Computed values

SevenNet-l3i5 (machine-learned potential) predicts that strontium zirconium oxide (SrZrO$_{3}$) [P4/mbm, no. 127] has an average volume per atom of 14.4 Å³/atom. In the lab, SrZrO3 (Pnma) shows a volume of 13.79 Å³/atom (diffraction).